KAgO (F-43m) by PW91 → cell volume per atom 19.1 A^3/atom; vs measured: KAgO (I-4m2): volume = 22.34 Å³/atom (diffraction)